Computed values

formula	symmetry	case	functional	remark	result	lab value
CuAu-ordered InGaP2	P-4m2	+2% biaxial strain in the (001) plane, other dimensions held	DFT (PBEsol)	-	hole eff. mass (directional harmonic avg.) 0.132 m0; strain energy E$_s$ 8.827 meV per atom; half-trace of the in-plane stress tensor (compression negative) 3.023 GPa	-
2H-SnS$_2$	-	at a pressure of 1.5 GPa	hybrid DFT (HSE06)	-	calculated bandgap energy 1.89 eV	SnS2 (hexagonal, P-3m1) at ambient pressure: band gap 2.3 eV
IrPtNiAl$_3$	P4mm, no. 99	-	PET-OMat-S (machine-learned potential)	without LO-TO splitting	ω$_{max}$(Γ) 377 1/cm	-
TiMoGe$_2$	P4mm, no. 99	-	DFT (PBE)	-	D(E) averaged from about 0.2 eV below to about 0.2 eV above E$_F$ 0.503 states/eV per atom; mean Fermi velocity ⟨v$_F$⟩ 4.898 10⁵ m/s	-
NaNCO	R3m, no. 160	-	DFT (PBE)	-	hole eff. mass (directional harmonic avg.) 2.628 m0	-
ZrSc$_2$B$_6$	R$\bar{3}$m, no. 166	-	PET-OMAD-S (machine-learned potential)	-	atomic volume 9.9 Å³ per atom	-
HfZrN2	P-6m2	-	PET-MAD-S 1.6 (machine-learned potential)	-	elastic stiffness c44 148.5 GPa; ν$_H$ 0.194; polycrystalline longitudinal elastic wave velocity v$_l$ 6.580 km s⁻¹; isotropic aggregate V$_S$ 4.056 km s⁻¹; Debye temperature derived from elastic moduli 585.6 K	-
delta-Al$_3$Ni$_2$	-	uniaxial [0001] strain of +1%	DFT (PBEsol)	-	atomic volume 13.6 Å³ per atom	-
epsilon-TiH2	I4/mmm	at 9 GPa	DFT (PBEsol)	-	calculated bandgap energy 0.00 eV	TiH2 (phase not stated) at ambient pressure: band gap 0 eV (a metal, no gap)
L12 ZrIr3	Pm-3m	-	optB88-vdW	-	D(E) averaged from about 0.2 eV below to about 0.2 eV above E$_F$ 0.740 states/eV per atom; mean Fermi velocity ⟨v$_F$⟩ 5.012 10⁵ m/s	-
cubic BAs	-	at a pressure of 9 GPa	LDA (VWN)	-	calculated bandgap energy 1.08 eV	BAs (cubic (zinc blende), F-43m) at ambient pressure: band gap 1.82 eV (single crystal, 300 K, UV-visible absorption)
rock-salt SrS	Fm-3m	+1% uniaxial strain along [001]	DFT (PBE)	-	atomic volume 28.3 Å³ per atom	unstrained SrS (Fm-3m): volume 27.14 Å³/atom (diffraction)
CsCl-type NiAl	-	-	DFT (PBE)	-	bulk modulus B 159 GPa	bulk modulus 166 GPa
AgCu$_2$Al	P$\bar{3}$m1, no. 164	-	DFT (r2SCAN)	without LO-TO splitting	ω$_{max}$(Γ) 323 1/cm	-
LaYO$_3$	P3m1, no. 156	at a pressure of 6 GPa	GW (G0W0 from PBE)	-	calculated bandgap energy 5.89 eV	-
Zr$_2$Ni	I4/mcm, no. 140	-	DFT (r2SCAN)	-	ρ$_0$ × λ (∥ c) 17.44 10⁻¹⁶ Ω m²	-